Computed values

| formula | space group | case | functional | result | lab value |
|---|---|---|---|---|---|
| Na2AlSi | P4/nmm | compare: mixture | DFT-PBEsol | V_PBEsol 24.51 Å³ per atom; E_form at the PBEsol level -0.048 eV/atom | - |
| breithauptite (nickel monoantimonide) | - | compare: elements | DFT-PBEsol | V_PBEsol 16.83 Å³ per atom; E_form at the PBEsol level -0.310 eV/atom | volume = 17.28 Å³/atom (diffraction), formation enthalpy = -66.2 kJ/mol, or -0.343 eV/atom (γ) |
| Fe2RuAl | F-43m | compare: mixture | DFT-PBEsol | V_PBEsol 12.11 Å³ per atom; E_form at the PBEsol level -0.170 eV/atom; highest PBEsol on-site magnetic moment 2.46 μ_B | - |
| Ag3Ba2Ge5 | P-4m2 | compare: unasked | DFT-PBEsol | V_PBEsol 22.28 Å³ per atom; E_form at the PBEsol level -0.369 eV/atom | - |
| C15 Pt2Y | - | compare: structure | DFT-PBEsol | V_PBEsol 18.26 Å³ per atom; E_form at the PBEsol level -1.105 eV/atom | volume = 18.34 Å³/atom (diffraction) |
| strontium diazide | Fddd | compare: mixture | DFT-PBEsol | V_PBEsol 14.65 Å³ per atom; E_form at the PBEsol level -0.268 eV/atom | formation enthalpy = 8.8 kJ/mol (298 K) |